Computed values

Compound, Space group, Case, Functional, Remark, Result, measured
CdZnO2, P3m1, "uniaxially strained by -3% along [0001], zero transverse strain", GGA-PBEsol, -, E_strained − E_unstrained 8.096 meV per atom; uniaxial tensile stress (negative in compression) -5.908 GPa, -
CaSn, Cmcm, +1% uniaxial strain along [001], GGA-PBE, -, lattice constant a 4.803 Å; b-axis length 11.58 Å; lattice parameter c 4.435 Å; mass density 4.276 g/cm3; nearest-neighbor distance averaged over all atoms 3.112 Å; minimum distance from Ca to its nearest neighbors 3.260 Å, "CaSn (base-centered orthorhombic Cmcm): a = 4.81, b = 11.54, c = 4.35 Å (single crystal, single-crystal X-ray diffraction, on the paper's own axes)"
Al3NPAs, P3m1, -, LDA, -, average volume per atom 17.2 Å^3/atom, -
W6Ag, Fmmm, +1.6% isotropic strain within the (100) plane, GGA-PBE, -, "density of states N(E) averaged over approximately EF ± 0.2 eV 0.556 states/eV per atom; average in-plane normal stress (+ tensile, − compressive) 6.152 GPa", -
FeCo2Au4, R-3m, -, PW91, -, density of states N(E) averaged over approximately EF ± 0.2 eV 1.030 states/eV per atom; spin polarization near the Fermi level -72.00 %; max. atomic spin moment ms 2.818 μ_B, -
CoAgBr2, R3m, -, GGA-PBEsol, -, magnetization M 0.51 μB/atom, -
ScGaZnO4, R3m, on the lattice of InGaZnO4, GGA-PBEsol, without LO-TO splitting, highest-frequency Γ mode without LO–TO splitting 613 cm-1, -
Mo2S3Te, P3m1, -, rev-vdW-DF2, -, average volume per atom 19.5 Å^3/atom, -